r²SCAN predicts that Pt3Ni5Ge3Si5 (No. 8) has a lattice constant a of 10.70 Å, a lattice constant b of 6.952 Å, a lattice constant c of 7.934 Å, a density of 9.391 g/cm³, a mean distance to the nearest neighbour of 2.337 Å and a β of the conventional cell of 132.2 °.

r2SCAN+D3(BJ) predicts that C10H6Cl2N2O4 (No. 2) ((001) in-plane biaxial strain of -2%) has a lattice constant a of 4.629 Å, a lattice constant b of 5.730 Å, a lattice constant c of 10.59 Å, a density of 1.792 g/cm³, a mean distance to the nearest neighbour of 1.212 Å and a shortest distance from Cl to its first shell of neighbours of 1.720 Å. Experiment gives C10H6Cl2N2O4 (P-1) a = 4.782, b = 5.826, c = 10.702 Å (single crystal, 150 K, single-crystal X-ray diffraction, on the paper's own axes).

rev-vdW-DF2 predicts that Ge3Pb2C3 (No. 187) has a volume of 22.5 Å³ per atom.

r²SCAN gives MgAl2Se2Te2 (C2) (remark: doubtful) a hole mass (harmonic mean over directions) of 0.891 m_e.

PET-MAD-S 1.6 (machine-learned potential) predicts that Sn7Ge6Si (No. 160) has a volume of 28.8 Å³ per atom.

HSE06+D3(BJ) predicts that In4Bi2Se9 (P-1) has a theoretical smallest direct gap of 1.598 eV.

PBEsol gives Na2GaBO4 (No. 82) (remark: without LO-TO splitting) a top optical phonon of 856 cm⁻¹.

PBEsol+D3(BJ) predicts that CaBeSbH (No. 156) has an energy of formation of -0.64 eV per atom.

AM05 predicts that MgHg4S4Se (No. 44) has a volume of 25.9 Å³ per atom.

CHGNet 0.3.0 (machine-learned potential) predicts that rhombohedral ScCuO2 ((0001) in-plane biaxial strain of +3%) has a volume of 13.6 Å³ per atom. As measured, unstrained ScCuO2 (R-3m) has a volume of 12.75 Å³/atom (diffraction).

r2SCAN+rVV10 predicts that C16H11IO (No. 1) (remark: doubtful: it includes the strain energy of another functional's geometry) has an energy of formation of -0.06 eV per atom.

rev-vdW-DF2 predicts that ZnWSe4 (C2/c) has an energy of formation of -0.19 eV per atom.